Ti3Co4Cu (R-3m), (11-20) surface by r²SCAN -> surface energy 2.4 J/m²
(111)-oriented AuCu3-type YbIn3 surface by r²SCAN -> work function 3.8 eV
YScV2O8 (I-4m2, #119) by r2SCAN+U -> energy of formation -3.1 eV per atom
Sr2TmTaO6 (Imm2, #44) by HSE06 (remark: 4f levels left out) -> calculated band gap 5.1 eV
BaSrMgTeO6 (F-43m, #216) by HSE06 -> calculated least direct gap 4.34 eV, density 6.08 g/cm³, energy above competing phases 10 meV/atom
fingerite (Cu11V6O26) by r2SCAN+U -> highest vibration at Γ, without the longitudinal shift 959 cm⁻¹, share of the strongest infrared line in the strength of all 12 %, strength of the strongest infrared line 4266 km/mol per formula unit, strength per volume of all the infrared lines 71.61 km/mol per Å³
GeSiTe3 (R3, #146) by rev-vdW-DF2 -> volume 33 Å³ per atom
PdSbAs (P2_13, #198) by r²SCAN -> net moment 0.0 μB per atom
BaIn2As2 (P2/m) by AMSET without the carriers' screening of phonons (r2SCAN's bands fitted to HSE06's, with spin-orbit coupling) -> mobility of electrons at 600 K by AMSET 222 cm²/(V s), peak power factor with electrons at 600 K by AMSET 5.8 μW/(cm K²), Seebeck coefficient with 10¹⁹ electrons per cm³ at 600 K by AMSET -151 μV/K, peak figure of merit with electrons at 600 K for an assumed lattice 0.28, mobility of electrons at 600 K by AMSET along the second-best axis 279 cm²/(V s), rate at which polar phonons scatter electrons in the pure crystal at 600 K 53.4 per ps
Sc2RuIn (P4/mmm, #123) by r²SCAN -> net moment 0.0 μB per atom
ordered Mg0.5Cd0.25Zn0.25Se (I-42m, #121) by r²SCAN -> shear modulus 19 GPa, Young's modulus 52 GPa
Ca2Pd2Bi (Fdd2) by r2SCAN, for the best-conducting or the mean polarisation (remark: above a zero of ε1 at 0.20 eV that is too damped to count) -> energy of the lowest plasmon for the best-conducting or the mean polarisation 10.29 eV
SrBi2Te4 (R-3m, #166) by strained cells' levels (r2SCAN, without spin-orbit coupling) -> holes' deformation potential 3.0 eV
(001)-oriented CaRhAs2 surface (Pnma, #62) by r2SCAN+rVV10 -> work function 4.2 eV
(100)-oriented palladium surface by PBEsol -> work function 5.2 eV [measured: work function = 5.65 eV ((100) face)]
kesterite-type CZGS by r2SCANh -> electronic permittivity 7.05, lowest optical vibration at Γ 80 cm⁻¹, highest vibration at Γ, with the longitudinal shift 403 cm⁻¹ [measured: Cu2ZnGeS4 (phase not stated): electronic permittivity = 6.3 (Sellmeier extrapolation to infinite wavelength, spectroscopic ellipsometry)]
RbNa2CrO4 (P2_1/m, #11) by r2SCAN+U, with HSE06's ε∞ -> static permittivity 8
Sc4Zn3In (R-3m, #166) by r²SCAN -> energy of formation -0.4 eV per atom
In3AsP2 (Imm2, #44) by HSE06 -> calculated band gap 1.0 eV
Nd2Zr2O7 (Fd-3m) by r²SCAN -> lattice thermal conductivity along a at 300 K by the Boltzmann equation in r2SCAN 1.61 W/(m K), lattice thermal conductivity along b at 300 K by the Boltzmann equation in r2SCAN 1.61 W/(m K), lattice thermal conductivity along c at 300 K by the Boltzmann equation in r2SCAN 1.61 W/(m K), free path beyond which half of the heat is carried at 300 K by the Boltzmann equation in r2SCAN 24.6 nm, mean lattice thermal conductivity with one isotope of each element at 300 K by the Boltzmann equation in r2SCAN 1.62 W/(m K), share of the heat-carrying phonons' scattering that is by four-phonon collisions at 300 K by the Boltzmann equation in r2SCAN 20.7 % [measured: thermal conductivity = 1.6 W/(m K)]
(112)-oriented Pd4AuIn3 surface (P4/mmm, #123) by r2SCAN+rVV10 -> surface energy 1.3 J/m²
(061)-oriented La2Ni2Ag surface (Cmmm, #65), no spin by r²SCAN -> surface energy 0.9 J/m²
GaTi3N2 (P63/mmc), wavelength: 633, thickness: 10 by r²SCAN -> yellowness b* 2, chroma C* 4, share of sunlight that a flat surface absorbs 39 %, transmittance of daylight through a film 10 nm thick 23 %, width of the hyperbolic range of photon energy 0.00 eV, contrast of the reflectance between polarisations at 633 nm 0 points
ZnMnGa4S8 (P-4, #81), temperature: 300, mass of: S, mass: 79.0 by Boltzmann equation in r2SCAN+rVV10, with S's mass set to 79 -> mean width of the phonons, as a share of their frequency, at 300 K by the Boltzmann equation in r2SCAN, with one element's mass changed 0.70 %, share of the lattice thermal conductivity that is tunnelling between modes at 300 K by the Boltzmann equation in r2SCAN, with one element's mass changed 1.00 %, share of the heat-carrying phonons' scattering that is by four-phonon collisions at 300 K by the Boltzmann equation in r2SCAN, with one element's mass changed 8.0 %, free path beyond which half of the heat is carried at 300 K by the Boltzmann equation in r2SCAN, with one element's mass changed 102.8 nm
K2Fe2O(BO3)2 (P321, #150) by r2SCAN+U -> energy of formation -2.2 eV per atom
Sc5GeTe4 (C2/m, #12) by r2SCAN+rVV10, for the best-conducting or the mean polarisation (remark: above a zero of ε1 at 1.23 eV that is too damped to count) -> energy of the lowest plasmon for the best-conducting or the mean polarisation 16.65 eV
Gd3AlO6 (P-1, #2) by r²SCAN -> net moment 0.0 μB per atom
Ag2BeSiSe4 (I-4, #82) by r2SCAN+rVV10 -> energy of formation -0.5 eV per atom
Ru2O5 (C2/c), (310) surface by r²SCAN -> surface energy 1.2 J/m²
ordered CuIn0.5Al0.5S2 (I-42m, #121) by r²SCAN -> lattice thermal conductivity along a at 300 K by the Boltzmann equation in r2SCAN 7.15 W/(m K), lattice thermal conductivity along b at 300 K by the Boltzmann equation in r2SCAN 7.15 W/(m K), lattice thermal conductivity along c at 300 K by the Boltzmann equation in r2SCAN 6.03 W/(m K), free path beyond which half of the heat is carried at 300 K by the Boltzmann equation in r2SCAN 219.3 nm, mean lattice thermal conductivity with one isotope of each element at 300 K by the Boltzmann equation in r2SCAN 6.80 W/(m K), share of the heat-carrying phonons' scattering that is by four-phonon collisions at 300 K by the Boltzmann equation in r2SCAN 15.9 %
wolframite-type nickel molybdate (P2/c, #13) by r2SCAN+U -> density 5.69 g/cm³, energy above competing phases -65 meV/atom
MgMn2SnO6 (R3, #146) by derived from displacements and Berry phases for the dielectric response (r2SCAN) -> lowest polar vibration 151 cm⁻¹